Computed values

CdZn5S4Te2 in No. 8 by Stillinger-Weber (force field) (remark: without LO-TO splitting) => highest zone-center phonon 435 cm-1
Rb2PtF6 (rubidium hexafluoroplatinate(IV)) in No. 225 by HSE => volume 18.6 Å³/atom
VMoNbS6 in No. 8, biaxially strained by +2% in the (001) plane, cell otherwise fixed by rVV10 (remark: without LO-TO splitting) => highest zone-center phonon 381 cm-1
Bi2GeO5 in No. 36, (001) in-plane biaxial strain of +1% by PET-MAD-S 1.6 (machine-learned potential) => volume 15.0 Å³/atom [experiment: unstrained Bi2GeO5 (Cmc21): volume = 14.46 Å³/atom (diffraction)]
MgCdSSe in No. 26 by WC => calculated band gap 1.68 eV
hexagonal lanthanum oxide in No. 164, +0.75% [1-100] uniaxial strain by GGA-PBEsol => energy relative to the unstrained cell 0.242 meV/atom, uniaxial stress, positive in tension 0.675 GPa
RbKZn2Sb2 in No. 164 by GGA-PBEsol => bulk modulus 28 GPa
PbO in I4/m by HISS => calculated smallest direct gap 2.991 eV [experiment: PbO (P4/nmm): smallest direct gap = 2.84 eV (300 K, optical absorption)]
CsMgBeF5 in No. 1 by GGA-PBEsol => formation energy -3.21 eV/atom
Mg2HgZn3S6 in P3m1 by r2SCAN+rVV10 => formation energy -1.10 eV/atom
CuAsS in No. 164, (10-10) in-plane biaxial strain of -2.4% by GGA-PBEsol (remark: without LO-TO splitting) => highest zone-center phonon 371 cm-1
Ca2MgPd2 in No. 71 by HSE => volume 23.1 Å³/atom